DFT results

K2S5Sn2 (#15), geometry: r2SCAN-rVV10 by DD-r²SCANH with spin-orbit coupling → theoretical least direct gap 3.21 eV
antifluorite Na2S (#225) by optB86b-vdW → formation energy -1.15 eV per atom; vs experimental value: formation enthalpy -365 kJ/mol (298 K, thermochemical tables)